{"compound": "Ta3TiC4", "space_group": "Pmmm", "method": "WC", "mean atomic volume [Å^3/atom]": 10.8}
{"compound": "SnFe2Ni9", "space_group": "Immm", "method": "PET-OMat-S (machine-learned potential)", "mean atomic volume [Å^3/atom]": 11.7}
{"compound": "Bi3Cd2Mg2K", "space_group": "R-3m", "method": "DFT-r2SCAN", "mean atomic volume [Å^3/atom]": 32.6}
{"compound": "beta-lead dioxide", "space_group": "P42/mnm", "system": "uniaxially strained by -1.5% along [100]", "method": "DFT-PBEsol", "mean atomic volume [Å^3/atom]": 14.1, "measured": "unstrained PbO2 (P42/mnm): volume 13.88 Å³/atom (diffraction)"}
{"compound": "Sc2WC2", "space_group": "C2/c", "method": "r2SCAN+SOC", "mean atomic volume [Å^3/atom]": 14.0}
{"compound": "BaCa2O3", "space_group": "Immm", "method": "DFT-HSE06", "mean atomic volume [Å^3/atom]": 16.9}
{"compound": "Cu2PtLa", "space_group": "R3m", "method": "HSEsol", "mean atomic volume [Å^3/atom]": 19.1}
{"compound": "Al8Sb5As3", "space_group": "R3", "method": "r2SCAN+D4", "mean atomic volume [Å^3/atom]": 24.5}
{"compound": "wolframite-type scandium tantalate", "method": "PET-OMAD-S (machine-learned potential)", "mean atomic volume [Å^3/atom]": 11.6}
{"compound": "half-Heusler TiPtGe", "space_group": "F-43m", "system": "+2% uniaxial strain along [001]", "method": "DFT-PBEsol", "mean atomic volume [Å^3/atom]": 17.3}
{"compound": "AlGa2BP4", "space_group": "P3m1", "method": "DFT-r2SCAN", "mean atomic volume [Å^3/atom]": 18.2}
{"compound": "CaBa2SbBr2Cl", "space_group": "P4/mmm", "method": "PET-OMAD-S (machine-learned potential)", "mean atomic volume [Å^3/atom]": 38.8}